C₂H₉N₄O₄P (space group Cc, #9), under an applied pressure of 3 GPa | HSE06+D3 | unit-cell edge length a: 6.503 Å | lattice constant b: 6.372 Å | lattice parameter c: 15.54 Å | calculated density: 1.916 g cm⁻³ | ⟨dNN⟩: 1.137 Å | shortest N nearest-neighbour distance: 1.011 Å; vs experiment: C2H9N4O4P (Cc): a = 6.698, b = 6.834, c = 16.344 Å (single crystal, 293 K, single-crystal X-ray diffraction, on the paper's own axes)
wolframite-type manganese molybdate (space group P2/c, #13) | HSE (remark: not the ground state) | computed VBM–CBM gap: 1.7 eV
Ti₃Ru₅Al₂ (space group P4/mmm, #123) | SevenNet-0 (machine-learned potential) | lowest zone-center optical phonon frequency (negative if imaginary): 57.83 cm-1
SrGeF6 (space group R-3) | SevenNet-0 (machine-learned potential) | bulk modulus: 9 GPa
TlRbLi₂Te₂ (space group P4mm, #99), in the CsRbLi₂Te₂ lattice | MACE-MPA-0 (machine-learned potential) | G_Hill: 4.78 GPa | VRH Young's modulus: 12.29 GPa | C11: 28.54 GPa | C12: 2.40 GPa | C13: 5.53 GPa | C33: 9.91 GPa
Mg₂Zn₃S₂Se₃ (space group Imm2, #44), biaxially strained by -1% in the (010) plane | HSE | volume per atom: 23 Å^3/atom
Pb₂SnSiP₄ (space group I-4, #82) | r²SCAN+rVV10 | hole effective mass (harmonic mean over directions): 0.491 m₀
Sr2ZnO3 (space group P-3m1) | WC | CBM effective mass: 0.32 m₀
Cd₂Zn₃Ga₃ (space group R32, #155), biaxially strained by +3% in the (0001) plane | HSE (remark: doubtful) | density of electronic states g(E) within roughly 0.2 eV on either side of the Fermi level: 0.255 states/eV per atom
BaSrLi₂S₂F₂ (space group P4mm, #99) | LDA | hole effective mass (harmonic mean over directions): 0.935 m₀
BeP₂ (beryllium diphosphide) (space group P2₁/c, #14) | mBJ | hole effective mass (harmonic mean over directions): 0.519 m₀
C₁₄H₁₂Cl₆Si₂ (space group P-1, #2), biaxially strained by +1% in the (001) plane | HSE06+D3 | computed VBM–CBM gap: 5.2 eV
V7Ru (space group I4/mmm), -3% uniaxial strain along [001] | r²SCAN+rVV10 | density of electronic states g(E) within roughly 0.2 eV on either side of the Fermi level: 0.993 states/eV per atom | strain energy: 8.851 meV per atom | uniaxial tensile stress (negative in compression): -7.213 GPa
Zr2CrAg (space group P4/mmm), +2% biaxial strain in the (001) plane, other dimensions held | vdW-DF-cx | density of electronic states g(E) within roughly 0.2 eV on either side of the Fermi level: 1.086 states/eV per atom | average band velocity magnitude at EF: 2.866 10⁵ m/s
Ba2RuHgN (space group P4/mmm) | SevenNet-0 (machine-learned potential) | volume per atom: 28 Å^3/atom
Sc5Al3 (space group P4/mmm) | r²SCAN (remark: doubtful: it includes the strain energy of another functional's geometry) | enthalpy of formation: -0.4 eV/atom
TaAlGe (space group I4mm, #107) | PBEsol+SOC | density of electronic states g(E) within roughly 0.2 eV on either side of the Fermi level: 0.824 states/eV per atom | average band velocity magnitude at EF: 3.442 10⁵ m/s
Ca₂MgHgSb₄ (space group I-4m2, #119), in the Ca₂MgHgAs₄ lattice | HSE | computed VBM–CBM gap: 0.0 eV
LuPO₄ (lutetium phosphate) (space group P4/nbm, #125) | GGA-PBEsol | enthalpy of formation: -3.0 eV/atom; vs experiment: LuPO4 (I41/amd): formation enthalpy -1956 kJ/mol (powder, 298.15 K, oxide-melt solution calorimetry)
CrWN₂ (space group Pmm2, #25) | MACE-MPA-0 (machine-learned potential) | volume per atom: 9 Å^3/atom
Cu₄NiSn (space group C2, #5) | HSE12s | computed VBM–CBM gap: 0.0 eV
RbZn₂I₅ (space group C2, #5) | GGA-PBEsol | volume per atom: 40 Å^3/atom
Fe3Si (space group Fm-3m), -1.5% uniaxial strain along [111] | r²SCAN | magnetic moment per atom: 1.6 Bohr magnetons per atom; vs experiment: unstrained Fe3Si (DO3, Fm-3m): saturation moment per atom 1.2 μB (extrapolated to 0 K)
Ti7GaN2 (space group Fm-3m) | HSE | enthalpy of formation: -0.9 eV/atom
Pd₁₂NiSn₃ (space group P4/mmm, #123) | r²SCAN (remark: doubtful: the average over energy may be far from the value at the Fermi level itself, and can even change the other way) | density of electronic states g(E) within roughly 0.4 eV on either side of the Fermi level: 0.797 states/eV per atom
Ag12AuSb3 (space group Fmm2) | HSE | enthalpy of formation: 0.0 eV/atom
BaHSeI (space group P63mc) | HSE | computed minimum direct band gap: 4.500 eV | hole effective mass (harmonic mean over directions): 1.760 m₀
Hg₂Zn₅S₇ (space group I-4m2, #119) | GGA-PBEsol | hole effective mass (harmonic mean over directions): 0.344 m₀
RbK₂Cu₃P₂ (space group R-3m, #166) | GGA-PBEsol | hole effective mass (harmonic mean over directions): 0.742 m₀
Ca₂ZnSO₆ (space group R-3, #148) | GGA-PBEsol (remark: doubtful) | G_Hill: 48.91 GPa | VRH Young's modulus: 133.2 GPa | ν_VRH: 0.361 | polycrystalline P-wave velocity: 7.062 km/s | transverse acoustic velocity vT in polycrystalline form: 3.292 km/s | elastic Debye temperature θD: 511.1 K
Cu₃Ga (space group Pm-3m, #221) | HSE | density of electronic states g(E) within roughly 0.2 eV on either side of the Fermi level: 0.239 states/eV per atom | average band velocity magnitude at EF: 13.12 10⁵ m/s | G_Hill: 36.68 GPa | VRH Young's modulus: 100.2 GPa | C11: 138.7 GPa | C12: 117.2 GPa
Ni₂BiSbAs₂ (space group P2₁, #4) | MS2 | density of electronic states g(E) within roughly 0.4 eV on either side of the Fermi level: 0.386 states/eV per atom